Computed values

DFT-r2SCAN gives AlGaS3 (Cc) a calculated E_g^dir of 2.84 eV.
r²SCAN+rVV10 predicts that Cs2Pd3PtSb4 (P2) has a formation energy per atom of -0.55 eV atom⁻¹.
DFT-r2SCAN gives H2Na3O4Y (R-3m) a ρ_calc of 3.31 g cm⁻³, a decomposition energy ΔE_d (compound minus competing phases) of 79 meV/atom and an atomization energy per atom of 4.34 eV atom⁻¹.
Our DFT code (PBE) predicts that Rh/Ir(111) under +2% strain has a d-band center of -1.94 eV, a min. ΔE_ex with the 2nd layer of 0.02 eV, an energy of adsorbed OH above the scaling-relation value of -0.13 eV and an ORR overpotential of 1.45 V.
DFT-PBEsol gives Pb impurity in Ag at 415 °C and −0.5 GPa (remark: positive pressure is hydrostatic tension) a solute–vacancy exchange migration energy E_m of 0.331 eV and a frequency prefactor of 1.63 THz.
DFT-r2SCAN predicts that BaBiF6Rb (Cm) has a ρ_calc of 5.40 g cm⁻³ and an atomization energy per atom of 4.38 eV atom⁻¹.
DFT-r2SCAN predicts that N12P6SeSr4 (I-43m) has a magnetic moment per atom of 0.00 μB/atom.
DFT-r2SCAN predicts that a GePtRh(110) slab (Pnma) has a surface formation energy of 1.65 J/m^2.
DFT-r2SCAN predicts that Ac2AsPt (R-3m) has a formation energy per atom of -1.42 eV atom⁻¹.
DFT-PBE predicts that Be3Ni (Pm-3m) has a magnetic moment per atom of 0.00 μB/atom.
r²SCAN+rVV10 gives AuBiSr (P63mc) a formation energy per atom of -0.83 eV atom⁻¹.
DFT-r2SCAN predicts that the (10-10) surface of hcp Al (P63/mmc) has a surface formation energy of 0.86 J/m^2. Experiment gives Al (Fm-3m) a mean surface energy of 0.98 J/m² (solid-vapor surface).
r²SCAN+rVV10 predicts that a neutral vacant bromine site (Va(Br)) in Br6SnZr (P312) has a net magnetic moment of the vacancy supercell relative to the pristine supercell of 1 μ_B.
DFT-HSE06 gives Nowotny–Juza AsLiMg a calculated E_g^dir of 2.55 eV.
RPBE gives the (11-20) surface of TiV2Ru5Ge2 (R3m) a RPBE molecular adsorption energy of N2 of -0.64 eV.
DFT-HSE06 gives O6PbSnTi2 (P1) a calculated band gap of 2.54 eV.
Our DFT code (r²SCAN) gives 610 °C-grown Ge with 10^20.05/cm³ Ga doping and 10^20/cm³ Sn co-doping a log₁₀ of the free-hole density n_h in cm⁻³ of 20.05 and an acceptor ionization energy of 0.00847 eV.
DFT-PBE gives CoGa2GeNi (P3m1) a magnetic moment per atom of 0.00 μB/atom.
Our DFT code (r²SCAN) gives c-GaN with 10^16.5 cm⁻³ of Mg incorporated during growth (1000 °C, anion share 1, 10^0 bar hydrogen) and a subsequent anneal at 900 °C (remark: hydrogen from H2 or its compound with the anion, whichever gives it the lower chemical potential) an E_F at 300 K of 0.211 eV.
RPBE against the same mixture gives C2Sn2Zr3 (P-3m1) (compare: mixture) an energy above the competing-phase mixture (RPBE) of 43 meV/atom.
r²SCAN+rVV10 gives IIrY (C2/m) a magnetic moment per atom of 0.00 μB/atom.
Our DFT code (PBEsol) gives SiO2: α-quartz with 1 N and 3 O added, in charge state −1, structure 5fa70c an energy relative to the initial configuration of -7.90 eV.
VASP (PBEsol with hybrid band edges) gives a crystal of SnSe grown at anion share 0.9 and a temperature of 450 °C, with sodium doping of 10^15.4 per cm³ a log₁₀ of the free-hole density n_h in cm⁻³ of 18.64, a log10 of the compensating charge density in e/cm³ of 12.83, a common logarithm of the solubility per cubic centimeter of 19.88 and a dopant chemical potential relative to saturation of -0.827 eV.
HSE06 multiphonon capture (equal parabolas, linear coupling) plus radiative capture gives C incorporated into Al22Ga9In5N36 a log10(h⁺ capture coeff.) of -10.8 cm³/s.
DFT-r2SCAN gives BBaIr (P63/mmc) a ρ_calc of 9.40 g cm⁻³, a decomposition energy ΔE_d (compound minus competing phases) of 208 meV/atom, an atomization energy per atom of 5.44 eV atom⁻¹ and a Fermi-level density of states of 0.41 per eV per atom.
DD-r²SCANH gives AlLiMg2O4 (Cmmm) a DD-r²SCANH direct–fundamental gap difference E_g,dir − E_g of 0.00 eV.
r²SCAN+rVV10 gives CNV2 (P63/mmc) a ρ_calc of 6.13 g cm⁻³, an atomization energy per atom of 6.51 eV atom⁻¹ and a Fermi-level density of states of 0.53 per eV per atom.
r²SCAN+rVV10 gives chalcopyrite As2CdSi an atomic volume of 23.7 Å^3/atom.
r²SCAN+rVV10 predicts that orthorhombic CaHfO3 has a calculated band gap of 5.04 eV.
r²SCAN+rVV10 predicts that AlCuS2 (Pmc21) has an atomic volume of 18.2 Å^3/atom. When AlCuS2 (I-42d) is measured, the volume is 18.38 Å³/atom (diffraction).
DFT-r2SCAN gives BiNi2Tb5 (I4/mcm) a formation energy per atom of -0.51 eV atom⁻¹.
DFT-r2SCAN gives Nb6S8V (P2/m) a magnetic moment per atom of 0.00 μB/atom.